Calculated properties

Compound	Symmetry	Theory	Cell volume per atom [Å^3/atom]	measured
O3-LiVO2	-	HSE06	8.9	-
HoB2	P6/mmm	vdW-DF2	12.4	volume 11.85 Å³/atom (diffraction)
rutile cobalt(II) fluoride	-	r2SCAN	11.6	volume 11.68 Å³/atom (diffraction)
RbSc(SeO3)2	#186	revPBE	19.1	volume 16.57 Å³/atom (298 K, diffraction)